DFT results

We ran DFT (r2SCAN) on CaMg2 in P63/mmc and found that its K<sub>0</sub> is 32 GPa. Measurements on it find a bulk modulus of 31.5 GPa (single crystal, Hill average of measured single-crystal elastic constants).